Calculated properties

formula  symmetry  functional  V/N [A^3/atom]  experiment
Ce4Ga2O4S5  P1  r2SCAN  18.8  -
Pd3SiSr3  C2/m  r2SCAN  25.8  -
AlRh2Zn  Pmma  r2SCAN  13.2  -
S4SiYb2  P21/m  r2SCAN  21.6  -
A-type holmium(III) oxide  -  r2SCAN  13.2  Ho2O3 (Ia-3): volume 14.80 Å³/atom (diffraction)
FeSi2Ti8  Immm  r2SCAN  15.4  -
CrNa2NpO6  P21/c  r²SCAN+U  11.8  -
K2NaNbO4  I-4  r2SCAN  17.9  -